As1 In8 P7 (Fmm2) by GFN1-xTB (tight binding) -> cell volume per atom 26.8 Å³ per atom
CaZnGe (P63/mmc) by SevenNet-l3i5 (machine-learned potential) -> isotropic shear modulus μ (Hill approximation) 24.21 GPa, Hill-averaged Young's modulus 62.87 GPa, C11 105.5 GPa, C12 43.68 GPa, C13 34.12 GPa, C33 58.28 GPa
M-type GdTaO4 (C2/c) by HLE17 -> total magnetic moment per atom 1.17 μB per atom [experiment: saturation moment per atom = 1.147 μB (powder, saturating magnetisation at 2 K and 9 T)]
Ti-V-Ag compound Ti5VAg8 (Cmmm) by PBEsol (remark: not the ground state) -> calculated E_gap 0.00 eV
Ti-Ru compound Ti4Ru3 (R-3) by PBEsol -> formation energy -0.63 eV per atom
Cd5 S3 Te2 (Imm2), (010)-plane biaxial strain: +0.75% by Stillinger-Weber (force field) -> ΔE vs. the undeformed cell 0.977 meV atom⁻¹, mean in-plane stress (negative in compression) 0.736 GPa
C2H5N11O2 (P-1) by HSE06+D3 -> distance from nitrogen to the furthest atom in its first coordination sphere 1.349 angstrom
In2Ga3AlAs6 (C222), +3% biaxial strain in the (001) plane by GW (G0W0 from HSE06) -> calculated minimum direct energy gap 0.892 eV
La-Ag-Zn-Au compound La10Ag8ZnAu (I4/mmm) by SevenNet-0 (machine-learned potential) -> isotropic shear modulus μ (Hill approximation) 9.34 GPa, Hill-averaged Young's modulus 26.42 GPa, C11 65.15 GPa, C12 44.00 GPa, C13 45.50 GPa, C33 58.93 GPa
Ga1 Na1 S1 Te1 (Ima2), 4.5 GPa by HSE06 -> calculated minimum direct energy gap 2.039 eV, hole effective mass (harmonic mean over directions) 0.652 m₀
BaNiPdP4 (I-4m2), -1% uniaxial strain along [100] by HSE06 -> calculated E_gap 0.00 eV
Ta-Co-Ni compound TaCo2Ni (I-4m2) by HSE06 -> total magnetic moment per atom 0.63 μB per atom
UFe3B2 (P6/mmm), +3% biaxial strain in the (0001) plane by r²SCAN -> cell volume per atom 10.9 Å³ per atom [experiment: unstrained UFe3B2 (P6/mmm): volume = 11.04 Å³/atom (diffraction)]
Hf5 Se2 Te6 (C2/m) by HSE06 -> calculated E_gap 0.00 eV
Ti-Ni-Al compound TiNiAl4 (I212121) by MEAM (force field) -> cell volume per atom 15.1 Å³ per atom
lead tin mercury sulfide (Pb3SnHgS5) (R3m) by PET-OMat-S (machine-learned potential) -> formation energy -0.40 eV per atom